formula & space group & theory & result & experiment \\
\hline
Na4Ba3N & No. 176 & r2SCAN & volume 42.5 Å³/atom & - \\
Sr3Sc2O5Se & No. 123 & r2SCAN & electronic permittivity by r2SCAN 4.36 & - \\
BaCu2Se2 & Pnma & HSE06 & theoretical least direct gap 1.75 eV & band gap 1.63 eV (diffuse reflectance) \\
BF3 & No. 19 & r²SCAN+D4 & density 2.24 g/cm³ & BF3 (phase not stated): density 1.87 g/cm³ (143 K, solid, relative density) \\